DFT results

Formula; Space group; Case; Theory; Remark; Result; experiment
NbAs2; C2/m; -; r²SCAN+rVV10; -; average volume per atom 18.1 Å³/atom; volume = 18.01 Å³/atom (295 K, diffraction)
YbCuAs; P6_3/mmc; -; DFT-r2SCAN; -; bulk modulus 78 GPa; -
monoclinic Cs3BiBr6; -; -; r²SCAN+rVV10; without LO-TO splitting; highest Γ-point phonon frequency 167 cm⁻¹; -
LiSc2Al; Fm-3m; -; r²SCAN with the coupling to phonons; -; electronic heat capacity coefficient γel (r2SCAN functional) 7.39 mJ/(mol K²); -
Ta3O7F; Cmmm; -; r²SCAN, of the electrons alone, at long wavelengths; -; "birefringence δ 0.412; refraction index 2.256"; -
NH4In2I3; P3m1; gap: HSE06, wavelength: 1064, thickness: 500; r²SCAN with independent particles and HSE06's gap; -; "polarization-dependent absorption edge shift 0.10 eV; optical absorption coefficient α at 1064 nm 0.00 per μm; photovoltaic efficiency limit for an absorber thickness of 500 nm 8.1 %; high-frequency dielectric constant ε∞ in the independent-particle approximation 5.90"; -
Sr2Ge2TeO9; I222; -; DFT-r2SCAN; without LO-TO splitting; highest Γ-point phonon frequency 755 cm⁻¹; -
Pd2Tl6S3; P31m; -; r²SCAN+rVV10; -; calculated VBM–CBM gap 0.00 eV; -
UIr2B2C; I4/mmm; -; DFT-PBE; -; "maximum magnetic moment on an individual atom 1.65 μ_B; magnetization 0.29 T; Fermi-level spin polarization magnitude 61 %; energy of the lowest non-ferromagnetic order relative to the ferromagnetic state 34 meV per magnetic atom"; -
orthorhombic CaZrO3; -; -; DFT-r2SCAN; -; ΔEf -3.60 eV atom⁻¹; formation enthalpy = -1776 kJ/mol (powder, 298.15 K, hydrofluoric acid solution calorimetry)
LuAgSe2; P-42_1m; gap: HSE06, wavelength: 589, thickness: 500; DFT-r2SCAN; -; calculated Kane parameter Ep for the transition across the lowest direct bandgap 0.00 eV; -
Ca3Ti2O7; Cmc21; -; r²SCAN+rVV10; -; ΔEf -3.46 eV atom⁻¹; formation enthalpy = -3950.5 kJ/mol (298 K)
Ca2ThP2Br2; R-3m; -; r²SCAN+rVV10; -; "smallest principal effective mass of holes 0.77 mₑ; density of states effective mass of holes mdh 2.73 mₑ; vertical energy spacing from the valence band edge to the next band below 0.00 eV; minimum VB1–VB2 splitting over states near the VBM 0.00 eV; abs(Ev↑ − Ev↓) 0.00 eV"; -
SrCu2Si2; I4/mmm; compare: mixture; LDA against the same mixture; -; LDA energy relative to the mixture of competing phases -13 meV/atom; -
ordered Ga0.5Al0.5Sb; P3m1; -; DFT-r2SCAN; -; total magnetic moment per atom 0.00 μ_B/atom; -
Bi2S3; P6_3mc; -; DFT-r2SCAN; -; electronic part of the relative permittivity at the r²SCAN level 11.29; Bi2S3 (orthorhombic, Pnma): electronic permittivity = 10.9
montroydite (HgO); Pnma; -; r²SCAN, of the electrons alone; -; "birefringence δ 0.432; refraction index 2.394"; size of the birefringence = 0.28 (montroydite, at 671 nm, greatest minus least index, Li light), refractive index = 2.5 (montroydite, at 589 nm)
BaMo6S8; R-3; wavelength: 633, thickness: 10; DFT-PBEsol; -; "b* -4; chroma in the L*a*b* color space 5; planar-surface αs 60 %; light transmittance τv of a layer of thickness 10 nm under daylight illumination 33 %; width of the energy window where the principal components of Re ε differ in sign 0.00 eV; polarization-dependent reflectance difference (633 nm) 5 points"; -
Cu2GeTe3; Imm2; -; DFT-PBEsol; -; relative temperature coefficient of the electron-phonon resistivity, d(ln ρ)/dT, at 300 K 0.35 % per K; -
WO2Cl2; Fmm2; -; r²SCAN+rVV10; -; ΔEf -1.81 eV atom⁻¹; WO2Cl2 (phase not stated): formation enthalpy = -187.2 kcal/mol, or -1.624 eV/atom
YScCo4Ge2Si2; P4/mmm; -; r²SCAN, for the best-conducting or the mean polarisation; above a zero of ε1 at 1.76 eV that is too damped to count; lowest plasmon energy (best-conducting or mean polarization) 18.78 eV; -
LiGeBr3; P1; -; r²SCAN+rVV10; -; ΔEf -1.01 eV atom⁻¹; -
BiSCl; Pmmn; -; r²SCAN+rVV10; -; calculated smallest direct band-gap energy Eg,dir 2.21 eV; BiSCl (SbSI type, Pnma): band gap = 1.89 eV
Ta2Ni3S8; Pbam; -; DFT-r2SCAN; -; effective mass of electrons 0.79 mₑ; -